According to DFT-r2SCAN, Ba6Pb2Bi (space group I4mm) has a ΔHf of -0.76 eV atom⁻¹.
According to DFT-r2SCAN, AgTi2As3O12 (space group R-3c) has a ΔHf of -1.90 eV atom⁻¹.
According to DFT-r2SCAN, AgLi2 (space group P-3m1) has a ΔHf of -0.13 eV atom⁻¹.
At the DFT-HSE06 level, SnCa3O (space group R-3m) shows a ΔHf of -1.66 eV atom⁻¹.
At the DFT-r2SCAN level, PbBeF4 (space group Pnma) shows a ΔHf of -3.07 eV atom⁻¹.
At the DFT-PBE level, RhLuH3 (space group Pm-3m) shows a ΔHf of -0.49 eV atom⁻¹.
According to DFT-r2SCAN, chalcopyrite BeGeN2 has a ΔHf of -0.76 eV atom⁻¹.
Measurements on BiSCl (Pnma) find a formation enthalpy of -207.5 kJ/mol (powder, 298 K, decomposition pressure measurements). At the DFT-r2SCAN level, BiSCl (bismuth thiochloride) (space group Pnma) shows a ΔHf of -0.78 eV atom⁻¹.
At the DFT-PBE level, Bi2BaLi2 (space group I4/mmm) shows a ΔHf of -0.71 eV atom⁻¹.
At the r2SCAN+rVV10 level, SnCsSb (space group P6_3mc) shows a ΔHf of -0.45 eV atom⁻¹.
At the DFT-r2SCAN level, Ra2CuCd (space group Cmcm) shows a ΔHf of -0.08 eV atom⁻¹.
As measured, CsIO3 (phase not stated) has a formation enthalpy of -525.9 kJ/mol (298 K). At the r2SCAN+rVV10 level, CsIO3 (caesium iodate) (space group R3m) shows a ΔHf of -1.09 eV atom⁻¹.
At the DFT-r2SCAN level, NiLaP (space group P6_3/mmc) shows a ΔHf of -1.28 eV atom⁻¹.
At the DFT-PBEsol level, BiLiNa2O4 (space group P2/m) shows a ΔHf of -1.45 eV atom⁻¹.
At the vdW-DF-cx level, AlAuS2 (space group I-42d) shows a ΔHf of -0.60 eV atom⁻¹.
At the DFT-r2SCAN level, BeSiSb2 (space group P-4m2) shows a ΔHf of 0.04 eV atom⁻¹.
Measurements on Na2K (C14, P63/mmc) find a formation enthalpy of -3.13 kJ/mol. According to DFT-r2SCAN, Na2K (space group Imma) has a ΔHf of 0.04 eV atom⁻¹.
According to r2SCAN+rVV10, KSnCl3 (potassium tin trichloride) (space group P2_12_12_1) has a ΔHf of -1.67 eV atom⁻¹.
At the r2SCAN+rVV10 level, Ag2BaSb2 (space group C2/m) shows a ΔHf of -0.58 eV atom⁻¹.
According to DFT-r2SCAN, Co3Cu2Be2Ga2 (space group I4/mmm) has a ΔHf of -0.11 eV atom⁻¹.
According to DFT-r2SCAN, KLi3Br4 (space group I-42m) has a ΔHf of -1.76 eV atom⁻¹.
At the DFT-r2SCAN level, AuNa2K2 (space group P4/nmm) (no spin) shows a ΔHf of -0.11 eV atom⁻¹.
According to r2SCAN+rVV10, PbCa3Se4 (space group I4/mmm) has a ΔHf of -1.91 eV atom⁻¹.
At the vdW-DF3-opt2 level, GaSCl (space group Pmn2_1) shows a ΔHf of -0.98 eV atom⁻¹.
According to DFT-r2SCAN, Pd2CdZn (space group P4/mmm) has a ΔHf of -0.48 eV atom⁻¹.
According to DFT-r2SCAN, Ni4MgCa (space group F-43m) has a ΔHf of -0.14 eV atom⁻¹.
When CaSiO3 (P-1) is measured, the formation enthalpy is -1635 kJ/mol, or -3.389 eV/atom (triclinic). According to DFT-r2SCAN, monocalcium silicate-walstromite has a ΔHf of -3.26 eV atom⁻¹.
According to DFT-r2SCAN, BeTcZrLu (space group P4mm) has a ΔHf of -0.17 eV atom⁻¹.
According to DFT-PBEsol, In2Mg2Sr (space group I4/mmm) has a ΔHf of -0.31 eV atom⁻¹.
At the r2SCAN+rVV10 level, Nb2AgLiO6 (space group Cc) shows a ΔHf of -2.45 eV atom⁻¹.
According to DFT-r2SCAN, BeGeF4 (space group P21) has a ΔHf of -2.81 eV atom⁻¹.
At the rev-vdW-DF2 level, Mo3Se2Br (space group P2_1/m) shows a ΔHf of -0.40 eV atom⁻¹.